- orthorhombic germanium selenide: rev-vdW-DF2 volume 23.6 Å³/atom [measured: volume = 22.91 Å³/atom (diffraction)]
- tetragonal scandium phosphate in I-4, No. 82: SevenNet-l3i5 (machine-learned potential) volume 22.1 Å³/atom [measured: ScPO4 (I41/amd): volume = 10.50 Å³/atom (diffraction)]
- orthorhombic SiGe in Pmma, No. 51: GFN1-xTB (tight binding) volume 23.1 Å³/atom
- cubic W4GaS8 in F-43m, No. 216: DFT (PBE) volume 18.1 Å³/atom
- PbHfO3 in P4mm: DFT (PBEsol) volume 14.0 Å³/atom [measured: PbHfO3 (Pbam): volume = 14.12 Å³/atom (diffraction)]
- trigonal SnSi2Ge in P3m1, No. 156: GFN1-xTB (tight binding) volume 25.1 Å³/atom
- face-centered cubic ruthenium: DFT (PBE) volume 14.0 Å³/atom [measured: Ru (P63/mmc): volume = 13.55 Å³/atom (diffraction)]
- trigonal LiCa2Ag3 in P-3m1, No. 164: DFT (PBE) volume 23.5 Å³/atom
- SnO2 in P6222: SevenNet-l3i5 (machine-learned potential) volume 23.6 Å³/atom [measured: SnO2 (P42/mnm): volume = 11.91 Å³/atom (diffraction)]
- tetragonal RuNiAl3 in I4mm, No. 107: PET-OMat-S (machine-learned potential) volume 13.3 Å³/atom
- Y4AgHg2In in R-3m: r2SCAN meta-GGA volume 25.4 Å³/atom
- PbSi3Ge4 in P-43m: PET-OMAD-S (machine-learned potential) volume 23.4 Å³/atom